Computed values

| Compound | Space group | System | Theory | Remark | Result | observed |
|---|---|---|---|---|---|---|
| SnGe$_4$C | Cm | - | DFT-r2SCAN | - | lattice parameter along the a axis 12.82 Å; length of lattice vector b 3.823 Å; c lattice constant 5.494 Å; crystal density 5.725 g cm⁻³; nearest-neighbor distance averaged over all atoms 2.208 Å; β (conventional cell) 114.8 deg | - |
| chalcopyrite AgAlTe$_2$ | - | - | DFT-HSE06 | - | atomic volume 31 A^3/atom | volume 29.31 Å³/atom (diffraction) |
| CsIrS2 | R3m | - | r²SCAN+rVV10 | - | theoretical E$_g$ 1.6 eV | - |
| Co4RuNiAl2 | Cmmm | - | MACE-MPA-0 (machine-learned potential) | - | Voigt–Reuss–Hill shear modulus 62.55 GPa; Young's modulus E in the Hill approximation 166.8 GPa; Poisson's ratio (Voigt–Reuss–Hill average) 0.333; longitudinal sound velocity v$_l$ (polycrystalline) 5.649 km/s; speed of sound (shear waves, polycrystal) 2.825 km/s; elastic Debye temperature θ$_D$ 413.2 K | - |
| RhCo$_6$ | C2/m | +1.5% biaxial strain in the (001) plane | TM | - | theoretical E$_g$ 0.0 eV | - |
| Cu$_2$MnHfS$_4$ | I$\bar{4}$2m | - | DFT-r2SCAN | - | total magnetic moment per atom 0.0 Bohr magnetons per atom | - |
| In$_7$PAs$_2$Sb$_4$ | R3m | - | PET-OMAD-S (machine-learned potential) | - | elastic constant C$_{44}$ 18.42 GPa; Poisson's ratio (Voigt–Reuss–Hill average) 0.307; Vickers hardness predicted by an empirical model 3.091 GPa; longitudinal sound velocity v$_l$ (polycrystalline) 3.634 km/s; speed of sound (shear waves, polycrystal) 1.918 km/s; elastic Debye temperature θ$_D$ 202.4 K | - |
| IrRhSi2 | P21/m | +0.5% biaxial strain in the (010) plane | SevenNet-l3i5 (machine-learned potential) | - | strain energy per atom 0.421 meV per atom; mean in-plane stress σ$_∥$ (positive = tensile) 0.975 GPa | - |
| Sc2Cu2Al2InSn | Cmmm | +1.5% biaxial strain in the (100) plane | mBEEF | - | density of states within about 0.2 eV of the Fermi energy 0.429 states/eV per atom | - |
| Pd$_3$C | R$\bar{3}$c | - | DFT-PBEsol | - | atomic volume 13 A^3/atom | - |
| TiBi$_4$ | Ibam | - | PBEsol+DMFT | - | largest screened d-shell local moment in the paramagnetic phase 0.217 μ_B; largest instantaneous d-shell magnetic moment 1.673 μ_B; quasiparticle mass enhancement 1.104 | - |
| InGaAsSb | P4/mmm | at 1.5 GPa | CHGNet 0.3.0 (machine-learned potential) | - | atomic volume 24 A^3/atom | - |
| Au$_6$Pd$_2$Sn$_3$Sb | Pmm2 | - | DFT (LDA) | - | density of states within about 0.4 eV of the Fermi energy 0.450 states/eV per atom | - |
| CuMoO$_4$ | Cmcm | +2.4% uniaxial strain along [100] | GW (G0W0 from HSE06) | - | theoretical E$_g$ 5.1 eV | - |
| Hf2ZrVMn2Si4 | Cm | +2.4% uniaxial strain along [010] | DFT-PBEsol | doubtful: the average over energy may be far from the value at the Fermi level itself, and can even change the other way | density of states within about 0.2 eV of the Fermi energy 0.728 states/eV per atom | - |
| C$_4$H$_6$N$_2$Te$_2$Ge | Pmmn | - | HSE06+D3 | - | atomic volume 18 A^3/atom | - |